trigonal Se: calculated and measured properties

Volume. Experiment gives 26.10 Å³/atom (diffraction) and 27.26 Å³/atom (diffraction). Calculations give 23.25 Å³/atom with revPBE+D3(BJ), 24.24 Å³/atom with vdW-DF-cx, 23.07 Å³/atom with LDA, 23.35 Å³/atom with revPBE+D3, 29.07 Å³/atom with r²SCAN, 29.86 Å³/atom with PBE, 30.85 Å³/atom with r2SCAN0, 26.38 Å³/atom with AM05, 22.31 Å³/atom with PBEsol+D3(BJ), 33.16 Å³/atom with HSE06, 24.04 Å³/atom with PBEsol, 24.34 Å³/atom with PBE+D4, 27 Å³/atom with r2SCAN+D3(BJ) and 33.05 Å³/atom with PBE0.

Static dielectric constant. Experiment gives 8.5 (hexagonal, 300 K). Calculations give 25.4 with PBE+D3, 10.7 with r2SCAN+D4, 11.9 with r2SCAN+rVV10, 7.14 with r2SCANh, 11.2 with r2SCAN+D3, 10.3 with PBE, 5.82 with r2SCAN0, 33.2 with revPBE+D3, 28 with PBEsol, 8.74 with r²SCAN, 5.49 with HSE06, 11.5 with HSE06+D3, 5.4 with PBE0 and 9.48 with HSEsol.

Bulk modulus. Measurements give 9.1 GPa (hexagonal, 298 K), 8.3 GPa (298 K), 7.9 GPa (298 K, isothermal, crystalline) and 14.9 GPa (single crystal, high-pressure single-crystal X-ray diffraction). Calculations give 9.47 GPa with PBE, 27.64 GPa with PBE+D3(BJ), 20.66 GPa with r2SCAN+rVV10, 29.18 GPa with PBEsol, 14.22 GPa with r²SCAN, 20.64 GPa with MACE-MPA-0+D3(BJ) (machine-learned potential), 24.23 GPa with rev-vdW-DF2, 19.64 GPa with AM05, 39.1 GPa with LDA, 24.87 GPa with PET-OMat-S+D3(BJ) (machine-learned potential), 43.44 GPa with PBEsol+D3(BJ), 34.69 GPa with revPBE+D3(BJ), 19.31 GPa with r2SCAN+D3(BJ) and 8.11 GPa with PET-OMat-S (machine-learned potential).